DFT results

1. Pb4SiGe3 (space group P3m1), -2.25% biaxial strain in the (10-10) plane: r2SCAN+SOC density of states within about 0.2 eV of the Fermi energy 0.143 states/eV per atom
2. TaPt2S3Se3 (space group P3m1), -2.4% uniaxial strain along [1-100]: rVV10 density of states within about 0.2 eV of the Fermi energy 0.268 states/eV per atom, strain energy per atom 4.346 meV per atom, uniaxial tensile stress (negative in compression) -2.754 GPa
3. Hf2TaVC4 (space group I4/mmm), on the lattice of Hf2TaNbC4: r2SCAN density of states within about 0.2 eV of the Fermi energy 0.412 states/eV per atom
4. ZrWSe4 (space group P2/m), on the lattice of ZrTiSe4: HSE06 density of states within about 0.2 eV of the Fermi energy 0.597 states/eV per atom
5. LaYBi2 (space group R-3m), +1% biaxial strain in the (10-10) plane, other dimensions held: mBEEF density of states within about 0.2 eV of the Fermi energy 0.120 states/eV per atom
6. B19 WIr (space group Pmma), -2.25% biaxial strain in the (010) plane: rVV10 density of states within about 0.2 eV of the Fermi energy 0.623 states/eV per atom, ⟨v_F⟩ 5.602 10⁵ m/s, strain energy per atom 35.58 meV per atom, average of the two in-plane principal stresses (tension taken as positive) -16.75 GPa
7. BaLaPd2Ga2 (space group P-3m1): PBEsol density of states within about 0.2 eV of the Fermi energy 0.706 states/eV per atom, free-carrier plasma energy averaged over all directions 4.110 eV, intraband plasma energy for polarisation parallel to the basal plane 4.699 eV, orientation-averaged ρλ product 16.68 10⁻¹⁶ Ω m², resistivity–mean free path product in the basal plane 13.13 10⁻¹⁶ Ω m², (ρλ)_c 36.39 10⁻¹⁶ Ω m²
8. Zr6NiGa2 (space group P-62m), at 6 GPa: HSE06 (remark: doubtful: the k-mesh, or the interpolation on it, may be too coarse) density of states within about 0.2 eV of the Fermi energy 0.879 states/eV per atom
9. Mg3Pt2Au (space group P4/mmm), +0.75% biaxial strain in the (110) plane: AM05 density of states within about 0.2 eV of the Fermi energy 0.247 states/eV per atom, strain energy per atom 0.994 meV per atom, average of the two in-plane principal stresses (tension taken as positive) 1.313 GPa
10. gallium monotelluride (GaTe) (space group R-3m), -1.5% uniaxial strain along [11-20]: rVV10 density of states within about 0.2 eV of the Fermi energy 0.037 states/eV per atom, strain energy per atom 1.266 meV per atom, uniaxial tensile stress (negative in compression) -0.875 GPa
11. CaAl3Zn (space group I4mm): HSE06 density of states within about 0.2 eV of the Fermi energy 0.173 states/eV per atom
12. W3Rh (space group Fm-3m): BEEF-vdW density of states within about 0.2 eV of the Fermi energy 1.542 states/eV per atom, ⟨v_F⟩ 2.597 10⁵ m/s
13. La5In (space group P4/mmm): HISS density of states within about 0.2 eV of the Fermi energy 1.235 states/eV per atom
14. WCo3In2 (space group P4/mmm): HSE06 density of states within about 0.2 eV of the Fermi energy 0.443 states/eV per atom, Hill shear modulus 89.96 GPa, polycrystalline Young's modulus (Hill) 231.2 GPa, elastic stiffness constant C11 310.3 GPa, elastic stiffness constant C12 102.8 GPa, elastic stiffness constant C13 130.2 GPa
15. Hf3Sb (space group Pm-3n), on the lattice of Ti3Sb: r2SCAN+D3(BJ) density of states within about 0.2 eV of the Fermi energy 0.924 states/eV per atom
16. Hf2NbC3 (space group P-3m1): r2SCAN+SOC density of states within about 0.2 eV of the Fermi energy 0.248 states/eV per atom
17. CsMnAs (space group P4/nmm): rVV10 (remark: not the ground state) density of states within about 0.2 eV of the Fermi energy 0.842 states/eV per atom, spin polarization near the Fermi level -36.94 %, largest atomic spin magnetic moment 2.062 μB; vs lab value: ordered moment 4.07 μB (powder, for Mn, 10 K, neutron diffraction)
18. CaRhP (space group P63/mmc), on the lattice of CaAuP: PBEsol density of states within about 0.2 eV of the Fermi energy 0.756 states/eV per atom, largest atomic spin magnetic moment 0.000 μB
19. TaPt2Al (space group P4/mmm): HSE06 density of states within about 0.2 eV of the Fermi energy 0.484 states/eV per atom, ⟨v_F⟩ 5.964 10⁵ m/s, elastic stiffness constant C11 195.9 GPa, elastic stiffness constant C12 264.9 GPa, elastic stiffness constant C13 232.8 GPa, elastic stiffness constant C33 267.7 GPa
20. CaPdAg4 (space group F-43m), -1% biaxial strain in the (111) plane: LDA density of states within about 0.2 eV of the Fermi energy 0.269 states/eV per atom
21. TiCu2Ga (space group Fm-3m): SCAN density of states within about 0.2 eV of the Fermi energy 0.375 states/eV per atom, ⟨v_F⟩ 5.565 10⁵ m/s
22. Hf2TaC3 (space group P-3m1): r2SCAN density of states within about 0.2 eV of the Fermi energy 0.211 states/eV per atom, Hill shear modulus 219.0 GPa, polycrystalline Young's modulus (Hill) 522.1 GPa, elastic stiffness constant C11 568.0 GPa, elastic stiffness constant C12 134.7 GPa, elastic stiffness constant C13 144.4 GPa
23. Ba2LiAuAs2 (space group P-6m2), -2% biaxial strain in the (10-10) plane: r2SCAN+rVV10 density of states within about 0.2 eV of the Fermi energy 0.018 states/eV per atom, strain energy per atom 7.052 meV per atom, average of the two in-plane principal stresses (tension taken as positive) -2.148 GPa
24. Au3In4 (space group R-3m): rSCAN density of states within about 0.2 eV of the Fermi energy 0.348 states/eV per atom
25. Sr3CaZn2 (space group P4/mmm): HSE06 density of states within about 0.2 eV of the Fermi energy 0.734 states/eV per atom, Hill shear modulus 13.97 GPa, polycrystalline Young's modulus (Hill) 33.82 GPa, elastic stiffness constant C11 40.57 GPa, elastic stiffness constant C12 7.54 GPa, elastic stiffness constant C13 11.41 GPa
26. Hf2WAl3 (space group R-3m), -1.5% uniaxial strain along [0001]: LDA (VWN) density of states within about 0.2 eV of the Fermi energy 0.668 states/eV per atom
27. Cu3Ag (space group I4/mmm), on the lattice of Pd3Ag: PBEsol density of states within about 0.2 eV of the Fermi energy 0.319 states/eV per atom, ⟨v_F⟩ 10.49 10⁵ m/s, free-carrier plasma energy averaged over all directions 8.251 eV, intraband plasma energy for polarisation parallel to the basal plane 8.163 eV, orientation-averaged ρλ product 8.030 10⁻¹⁶ Ω m², resistivity–mean free path product in the basal plane 8.157 10⁻¹⁶ Ω m²
28. Ag2Cu3Al2 (space group C2/m): vdW-DF density of states within about 0.2 eV of the Fermi energy 0.266 states/eV per atom
29. Ti3Ru (space group Immm): LDA (VWN) density of states within about 0.2 eV of the Fermi energy 1.139 states/eV per atom, ⟨v_F⟩ 2.636 10⁵ m/s
30. Ta3ZrW2 (space group P4/mmm), on the lattice of Ta3NbW2: HSE06 density of states within about 0.2 eV of the Fermi energy 0.773 states/eV per atom
31. Zn3InAl (space group P63mc): SG4 (remark: doubtful: the k-mesh, or the interpolation on it, may be too coarse) density of states within about 0.2 eV of the Fermi energy 0.353 states/eV per atom
32. Zr2NbN3 (space group Immm): LDA (VWN) density of states within about 0.2 eV of the Fermi energy 0.347 states/eV per atom